Calculated properties

Formula, Space group, Case, Theory, Remark, Calculated band gap [eV], measured
Ti2SiGe, Pmmm, "biaxial ε∥ = +3%, (001) plane", DFT (PBEsol), -, 0.00, -
GaAl, R-3m, -, rSCAN, -, 0.00, -
In2Ga2AlN5, Imm2, "biaxial ε∥ = +1%, (001) plane", DFT (PBEsol), -, 0.87, -
common salt, -, "ε_[001] = -1%, uniaxial", DFT (PBE), -, 5.22, "unstrained NaCl (NaCl structure, Fm-3m): band gap = 8.6 eV"
ScBi2FeO6, R3, "biaxial ε∥ = +2%, (0001) plane", hybrid DFT (HSE06), -, 3.29, -
Hf2ZrTiO8, Pm, -, DFT (PBEsol), -, 3.03, -
Al3GaO6, R3, -, PBE+D2, -, 4.87, "Al3GaO6 (alloy, R-3c): band gap = 7.88 eV (film, XPS energy-loss onset)"
Mg2CdSnSe4, Pmm2, -, vdW-DF, doubtful: so small a gap may close between the k-points, 0.08, -
InGaAlP3, P3m1, +1.5% shear strain between [0001] and [11-20], GW (G₀W₀@PBE), -, 1.62, -
TaMnNiAl, F-43m, -, WC, -, 0.00, -
YLuSi2O7, C2, +1.6% uniaxial strain along [001], DFT (PBEsol), -, 4.76, -
Mo2CoNiSi2, R-3m, "ε_[11-20] = +0.75%, uniaxial", DFT (PBEsol), -, 0.00, -
YScSi2O7, C2, -, hybrid DFT (HSE06), -, 6.61, -
CuP2SbSe6, P-31c, -, GLLB-SC, -, 1.50, -
In3GaSe4, P3m1, "biaxial ε∥ = +1%, (10-10) plane", HSE06@PBE, -, 0.88, -
Si6CGe5, P3m1, at 2 gigapascals, PW91, -, 0.00, -
ScYAlN3, P3m1, -, AM05, -, 0.28, -
MgCd3O4, P3m1, "ε_[0001] = +1%, uniaxial", HSE06@PBE, -, 1.43, -
B2NP, P-3m1, -, PW91, -, 0.00, -
CoNiSi2As2, R3m, -, DFT (PBE), -, 0.00, -
Sr2CaMoO6, Fm-3m, at 3 gigapascals, DFT (PBE), -, 2.08, "Sr2CaMoO6 (P21/c) at ambient pressure: band gap = 2.7 eV (powder, diffuse reflectance)"
BaSiN2, P-6m2, on the lattice of PbSiN2, rev-vdW-DF2, -, 0.00, "unstrained BaSiN2 (Cmce): band gap = 4.1 eV (powder, diffuse reflectance)"
lead monosulfide, -, "nanosheet, fixed PbSe cell", HSE06@PBE, -, 2.23, -
SnSi3C4, P3m1, -, HSEsol, -, 1.87, -
tetragonal BaO2, I4/mmm, -, HSE06@PBE, -, 3.89, -
cristobalite-type boron orthophosphate, -, -, HSE06@PBE, -, 9.26, -
ZrHfO4, I-4m2, +1.5% biaxial strain in the (001) plane, optB88-vdW, -, 3.95, -
m-hafnium(IV) oxide, -, -, PBE0@PBE, -, 6.57, "band gap = 6.0 eV (monoclinic, approximate)"
cadmium(II) selenide, F-43m, fixed CdS cell, HSE06@PBE, -, 1.70, "unstrained CdSe (zincblende, F-43m): band gap = 1.7 eV (300 K)"
MoSSe, P3m1, "(0001) in-plane biaxial strain of +1.5%, no out-of-plane cell relaxation", DFT (r2SCAN), -, 0.40, "MoSSe (P3m1): optical gap = 1.68 eV (film, 1 layer, photoluminescence)"
Nb3B4, Immm, "(001) in-plane biaxial strain of -3%, no out-of-plane cell relaxation", DFT (r2SCAN), -, 0.00, "unstrained Nb3B4 (Immm): band gap = 0 eV (metallic, no gap)"
PdNi3GeSi3, Pm, "biaxial ε∥ = -1.5%, (100) plane", PW91, -, 0.00, -